First-principles data

* orthorhombic ordered Sc$_{0.8}$In$_{0.2}$N (010) (space group Immm, No. 71), 4.5 Å thick film: r2SCAN average distance from each atom to its closest neighbor 2.169 Å, film thickness (nucleus to nucleus) 2.440 Å, shortest interatomic distance 2.117 Å
* tetragonal ordered Ge$_{2.5}$Si$_{0.5}$N$_{4}$ (space group I-4, No. 82): revPBE+D3(BJ) B$_{0}$ 186 GPa
* CsRbK2Nb4O12 (space group I4/mmm): MACE-MPA-0 (machine-learned potential) Θ$_{D}$ (elastic) 611.4 K
* CaF2-type CoSi$_{2}$, zinc replacing cobalt, 1 of 8 replaced: PBEsol (remark: doubtful: it includes the strain energy of another functional's geometry) ΔE$_{sub}$ 2.33 eV
* monoclinic CsLi$_{2}$AuS$_{2}$ (space group C2/m, No. 12): PBE calculated energy gap 2.59 eV
* PtPdGeSi (space group Pmn21), (100) surface, 5.4 Å film: PBEsol work function Φ 4.73 eV
* thortveitite-type In$_{2}$Ge$_{2}$O$_{7}$ (110), 5.3 Å thick film: PBE ionization potential 7.40 eV
* tetragonal SiSe$_{2}$ (110) (space group I-42d, No. 122), 6.0 Å thick film: PBE electron affinity (EA) 4.29 eV
* rutile-type SiO$_{2}$, niobium replacing silicon, 1 of 8 replaced: PET-OMat-S (machine-learned potential) ΔE$_{sub}$ 2.90 eV
* HfSSe (space group P3m1): HSE06@PBE calculated maximum gap around the Fermi energy 0.978 eV, calculated energy gap between occupied and unoccupied states 0.978 eV
* LiAlO2 (space group P41212): SevenNet-0 (machine-learned potential) volume 10.8 Å³ per atom [observed: volume 10.43 Å³/atom (345 K, diffraction)]
* Mg3ZnO4 (space group Pm-3m): rigid-ion Morse (force field) enthalpy of mixing ΔH$_{mix}$ from the Fm-3m end members ZnO and MgO 2.530 meV atom⁻¹
* triclinic Re$_{18}$SeN$_{5}$ (space group P1, No. 1), closely spaced dopants: PBEsol average DOS within approximately ±0.4 eV of the Fermi level 0.440 states/eV per atom
* rhombohedral ZnSiN$_{2}$ (11-20) (space group R3m, No. 160), 7.6 Å thick film: HSE06@PBE calculated E$_{g}$ (direct) 2.572 eV
* monoclinic ZrTaSi$_{4}$ (space group Pm, No. 6): PBE cell parameter a 3.639 Å, unit cell dimension b 3.638 Å, c-axis length 7.441 Å, D$_{calc}$ 6.685 g/cc, average distance from each atom to its closest neighbor 2.556 Å, average nearest-neighbor distance around Ta (CN = 10) 2.729 Å
* TiO$_{2}$ (anatase), (100) slab, 7.6 Å thick film: PBEsol ionization potential 7.24 eV [observed: TiO2 (anatase, I41/amd): ionisation energy 7.3 eV (valence band maximum relative to vacuum)]